DFT results

formula, space group, case, functional, remark, atomic volume [Å3/atom], lab value
tetragonal Cs2CaMgAs2, "P-4m2, #115", -, SOGGA, -, 32, -
tetragonal VPt4, "I4/m, #87", -, hybrid DFT (HSE06), -, 15, -
Sn4PbGeSi2, Cm, +3% biaxial strain in the (001) plane, hybrid DFT (HSE06), -, 31, -
zinc-blende gallium arsenide, "F-43m, #216", (110) in-plane biaxial strain of +1%, SevenNet-0+D3(BJ) (machine-learned potential), -, 23, unstrained GaAs (F-43m): volume 22.59 Å³/atom (diffraction)
tetragonal FePtNi, "I4mm, #107", (110) in-plane biaxial strain of +1.6%, DFT (PBEsol), -, 13, -
tetragonal FePt2Hg, "P4/mmm, #123", -, SOGGA, -, 15, -
monoclinic Sc2Zn3Al, "Cm, #8", -, PET-OMAD-S (machine-learned potential), -, 17, -
monoclinic Ca6S5Se, "C2/m, #12", under 4 GPa, DFT (PBEsol), -, 22, -
tetragonal Cs2TlVSe4, "I-42m, #121", -0.75% uniaxial deformation along [110], r²SCANh, -, 36, -
monoclinic TaW2CN2, "Cm, #8", -, r²SCAN+D3(BJ)-ATM, -, 10, -
monoclinic Ca2LaNbO6, "C2/m, #12", -, r²SCAN+D3(BJ)-ATM, -, 14, -
monoclinic ZrTiTa4Mo6, "C2/m, #12", -, PET-OMat-S (machine-learned potential), -, 17, -
ScAg2Si2, I4/mmm, -, DFT (r2SCAN), -, 17, -
Hf3TiZr4N2, Fmmm, -, PET-MAD-S 1.6 (machine-learned potential), -, 18, -
cubic Be4IrIn, "F-43m, #216", -, DFT (r2SCAN), -, 11, -
ScTi2N, Cmmm, -, DFT (LDA), -, 14, -
orthorhombic Ni2CuIn, "Pmmm, #47", -, DFT (PBEsol), -, 13, -
Mg3Hf3Cu3Zn2In, Imm2, -, PET-MAD-S 1.6 (machine-learned potential), -, 17, -
orthorhombic Y4S3O4, "Amm2, #38", -, DFT (PBEsol), -, 16, -
trigonal AlBP2, "P3m1, #156", -, PET-OMAD-S (machine-learned potential), -, 16, -
tetragonal NbMoN, "P4/nmm, #129", (001) in-plane biaxial strain of +1%, MACE-MPA-0 (machine-learned potential), -, 13, -
trigonal MoV2S4Se2, "P-3m1, #164", -, r²SCAN+rVV10, doubtful, 19, -
Y4AsBi3, Cmmm, -, DFT (PBEsol), -, 29, -
MgGa2Te2Se2, C2, -, DFT (r2SCAN), -, 29, -